Computed values

In the lab, Zr5Si3 (P63/mcm) shows a volume of 18.71 Å³/atom (diffraction). We ran DFT (PBEsol) on Mn5Si3-type Zr5Si3 (P63/mcm) and found that its volume per atom is 18.8 A^3/atom. We ran r2SCAN meta-GGA on Cs$_2$HgSn (Cmcm, no. 63) and found that its ρ is 5.20 g/cm3 and its cohesion energy is 1.62 eV atom⁻¹. We ran DD-r2SCANH with spin-orbit coupling on LuAgCu4S4 (P2/c) and found that its theoretical E$_{gap}$ is 1.72 eV. When TmBO$_3$ (Ama2, no. 40) is calculated with r2SCAN meta-GGA (remark: 4f moments left out), the net spin moment is 0.00 μB per atom. When Fe$_2$V$_4$O$_{13}$ (P4/mmm, no. 123) is calculated with r2SCAN+U, the net spin moment is 0.00 μB per atom. When Tl2Be3S4 (Ibam) is calculated with r2SCAN+rVV10, the ρ is 5.47 g/cm3, the energy above the lowest-energy combination of other phases is 65 meV per atom and the cohesion energy is 4.09 eV atom⁻¹. We ran r2SCAN+U on CaMn$_3$B$_8$O$_{16}$ (P1, no. 1) (remark: the magnetic order is undecided) and found that its net spin moment is 0.18 μB per atom. When Pb$_2$ZnTeO$_6$ (R3, no. 146) is calculated with HSE06 hybrid DFT, the net spin moment is 0.00 μB per atom. We ran r2SCAN+rVV10 on RbTi$_2$O$_3$N (P$\bar{1}$, no. 2) and found that its theoretical minimum direct energy gap is 2.87 eV. We ran r2SCAN meta-GGA on K$_4$MgBeSi$_4$O$_{12}$ (I$\bar{4}$, no. 82) and found that its ρ is 2.07 g/cm3, its energy above the lowest-energy combination of other phases is 52 meV per atom and its cohesion energy is 5.55 eV atom⁻¹. When RaSr$_2$SeBr$_4$ (I4/mcm, no. 140) is calculated with r2SCAN+rVV10, the volume per atom is 31.0 A^3/atom. When CoSi(PO$_4$)$_2$ (C2, no. 5) is calculated with r2SCAN meta-GGA, the volume per atom is 13.6 A^3/atom. When NaY$_2$F$_7$ (Cmc2$_1$, no. 36) is calculated with DFT (PBE), the ρ is 3.98 g/cm3, the energy above the lowest-energy combination of other phases is 76 meV per atom and the cohesion energy is 5.54 eV atom⁻¹. We ran r2SCAN meta-GGA on NaHfReH$_6$ (F$\bar{4}$3m, no. 216) and found that its theoretical E$_{gap}$ is 2.65 eV. Experimentally, CoO(OH) (NaHF2 type, R-3m) has a density of 4.92 g/cm³ (X-ray density, X-ray powder diffraction). When CoO(OH) (Fdd2, no. 43) is calculated with r2SCAN+rVV10, the ρ is 5.66 g/cm3, the energy above the lowest-energy combination of other phases is -22 meV per atom and the cohesion energy is 4.54 eV atom⁻¹. We ran r2SCAN meta-GGA on NaPrPt$_2$ (Fm$\bar{3}$m, no. 225) (remark: 4f moments left out) and found that its net spin moment is 0.00 μB per atom.